We ran DFT (PBE) on As4GaSc2Y (Pmmm) (at p = 5 GPa) and found that its electronic density of states near the Fermi level (within about 0.2 eV) is 0.203 states/eV per atom.

We ran r2SCAN meta-GGA on Hf2MoSi4Ti (Pm) ((001) biaxial strain, ε = +1%) and found that its electronic density of states near the Fermi level (within about 0.2 eV) is 0.483 states/eV per atom, its energy relative to the unstrained structure is 2.685 meV atom⁻¹ and its average in-plane stress (tensile positive) is 2.827 GPa.

We ran r2SCAN meta-GGA on CdMnBi2 (P4/nmm) (remark: not the ground state) and found that its electronic density of states near the Fermi level (within about 0.2 eV) is 0.636 states/eV per atom, its spin polarization around the Fermi energy is -22.74 % and its max. atomic spin moment m_s is 3.919 Bohr magnetons.

When BaNiS2 (P4/nmm) (uniaxial strain ε = +2% along [110]) is calculated with MS2 (remark: doubtful), the electronic density of states near the Fermi level (within about 0.2 eV) is 0.337 states/eV per atom.

When GaMn3 (Pm-3n) is calculated with WC, the electronic density of states near the Fermi level (within about 0.2 eV) is 1.420 states/eV per atom, the spin polarization around the Fermi energy is 37.84 % and the max. atomic spin moment m_s is 0.383 Bohr magnetons. When GaMn3 (I4/mmm) is measured, the ordered moment is 3 μB (powder, for Mn, neutron diffraction).

We ran DFT (PBEsol) on Ni (Fm-3m) and found that its electronic density of states near the Fermi level (within about 0.2 eV) is 1.627 states/eV per atom, its ⟨v_F⟩ is 2.962 10⁵ m/s, its spin polarization around the Fermi energy is -79.63 %, its shear modulus (VRH average) is 109.8 GPa, its VRH-averaged elastic modulus E is 284.1 GPa and its elastic stiffness constant C11 is 320.9 GPa. As measured, it has a shear modulus of 80 GPa, a Young's modulus of 200 GPa (fcc, 298 K) and a C11 of 250 GPa (298 K).

We ran DFT (PBE) on LaPt3Zn2 (Cmmm) (uniaxial strain ε = +0.8% along [010]) (remark: doubtful: the k-mesh, or the interpolation on it, may be too coarse) and found that its electronic density of states near the Fermi level (within about 0.2 eV) is 0.527 states/eV per atom.

When Hf2ZrCN2 (I4/mmm) (-2.4% biaxial strain in the (001) plane) is calculated with revPBE, the electronic density of states near the Fermi level (within about 0.2 eV) is 0.227 states/eV per atom.

We ran DFT-LDA on GeSe (P6_3/mmc) and found that its electronic density of states near the Fermi level (within about 0.2 eV) is 0.182 states/eV per atom, its ⟨v_F⟩ is 6.952 10⁵ m/s and its total energy with respect to the R3m structure is 84.76 meV atom⁻¹.

We ran DFT-LDA on ordered NiSi0.75Ge0.25 (Pm) and found that its electronic density of states near the Fermi level (within about 0.2 eV) is 0.274 states/eV per atom.

When GePdPtSi (Pm) ((001) biaxial strain, ε = +1%) is calculated with DFT (PBEsol), the electronic density of states near the Fermi level (within about 0.2 eV) is 0.246 states/eV per atom, the energy relative to the unstrained structure is 1.886 meV atom⁻¹ and the average in-plane stress (tensile positive) is 2.158 GPa.

We ran DFT (PBE) on CHfN2Ti2 (Immm) (at p = 12 GPa) and found that its electronic density of states near the Fermi level (within about 0.2 eV) is 0.320 states/eV per atom.

We ran DFT-LDA on AgMn (Pm-3m) (remark: not the ground state) and found that its electronic density of states near the Fermi level (within about 0.2 eV) is 0.907 states/eV per atom, its ⟨v_F⟩ is 3.984 10⁵ m/s, its spin polarization around the Fermi energy is -60.34 % and its max. atomic spin moment m_s is 3.619 Bohr magnetons.

We ran PBE+D3(BJ) on Ga3SbTe6 (R3m) and found that its electronic density of states near the Fermi level (within about 0.2 eV) is 0.410 states/eV per atom.

We ran DFT (PBE) on ordered NbAs0.5P0.5 (Imm2) (uniaxial strain ε = +1.5% along [001]) (remark: doubtful) and found that its electronic density of states near the Fermi level (within about 0.2 eV) is 0.210 states/eV per atom.

When CoGe3Pd2Ti3 (Amm2) is calculated with AM05, the electronic density of states near the Fermi level (within about 0.2 eV) is 0.755 states/eV per atom.

We ran DFT-LDA on CoAuCu2Sn4 (P3m1) (at 1.5 GPa) and found that its electronic density of states near the Fermi level (within about 0.2 eV) is 0.386 states/eV per atom.

When LaNbS4 (Cm) (at 0.5 GPa) is calculated with DFT (PBE) (remark: doubtful), the electronic density of states near the Fermi level (within about 0.2 eV) is 0.333 states/eV per atom.

We ran r2SCAN meta-GGA on MnP-type NiSi (Pnma) and found that its electronic density of states near the Fermi level (within about 0.2 eV) is 0.233 states/eV per atom.

When ordered Hf0.25Ti0.75Si (Pm) ((001) biaxial strain, ε = -1.5%) is calculated with DFT-LDA, the electronic density of states near the Fermi level (within about 0.2 eV) is 0.287 states/eV per atom, the energy relative to the unstrained structure is 6.333 meV atom⁻¹ and the average in-plane stress (tensile positive) is -4.641 GPa.

When cubic Mg2Sn (at p = 2 GPa) is calculated with PW91, the electronic density of states near the Fermi level (within about 0.2 eV) is 0.070 states/eV per atom.

We ran DFT (PBE) on A15 Cr3Ge and found that its electronic density of states near the Fermi level (within about 0.2 eV) is 0.745 states/eV per atom.

We ran DFT (PBE) on Co2NiPd (P-6m2) and found that its electronic density of states near the Fermi level (within about 0.2 eV) is 1.086 states/eV per atom, its ⟨v_F⟩ is 2.994 10⁵ m/s, its spin polarization around the Fermi energy is -70.72 %, its max. atomic spin moment m_s is 1.832 Bohr magnetons, its direction-averaged Drude plasma frequency is 6.012 eV and its intraband plasma frequency ω_p (E ∥ ab) is 6.377 eV.

We ran DFT (PBE) on Co5CuPt2 (P3m1) and found that its electronic density of states near the Fermi level (within about 0.2 eV) is 0.881 states/eV per atom, its spin polarization around the Fermi energy is -62.04 % and its max. atomic spin moment m_s is 1.860 Bohr magnetons.

When cubic LaCoO3 (Pm-3m) (at 10 GPa) is calculated with DFT (PBEsol), the electronic density of states near the Fermi level (within about 0.2 eV) is 0.795 states/eV per atom and the spin polarization around the Fermi energy is -79.45 %.

When fcc Pd is calculated with AM05, the electronic density of states near the Fermi level (within about 0.2 eV) is 2.123 states/eV per atom, the ⟨v_F⟩ is 2.955 10⁵ m/s, the shear modulus (VRH average) is 56.47 GPa, the VRH-averaged elastic modulus E is 155.2 GPa, the elastic stiffness constant C11 is 247.8 GPa and the elastic stiffness constant C12 is 183.2 GPa. When it is measured, the shear modulus is 50 GPa, the Young's modulus is 112 GPa (fcc, 298 K), the C11 is 234.1 GPa and the C12 is 176.1 GPa (0 K, low-temperature limit).

When NbZrCrN3 (I4mm) is calculated with r2SCAN meta-GGA (remark: not the ground state), the electronic density of states near the Fermi level (within about 0.2 eV) is 0.335 states/eV per atom and the spin polarization around the Fermi energy is 0.37 %.

We ran DFT (PBEsol) on CTeZn3 (P3m1) (cell parameters taken from Zn3CSe) and found that its electronic density of states near the Fermi level (within about 0.2 eV) is 0.171 states/eV per atom.

When HfNi6Ta (P-6m2) is calculated with r²SCAN+rVV10, the electronic density of states near the Fermi level (within about 0.2 eV) is 0.424 states/eV per atom.

When BiCu4In (P-6m2) (at p = 12 GPa) is calculated with DFT (PBE), the electronic density of states near the Fermi level (within about 0.2 eV) is 0.312 states/eV per atom.

We ran r²SCAN+D4 on Ga2Se2Te (R3m) and found that its electronic density of states near the Fermi level (within about 0.2 eV) is 0.266 states/eV per atom.

We ran DFT (PBE) on Fe (Fm-3m) and found that its electronic density of states near the Fermi level (within about 0.2 eV) is 1.614 states/eV per atom and its ⟨v_F⟩ is 3.768 10⁵ m/s.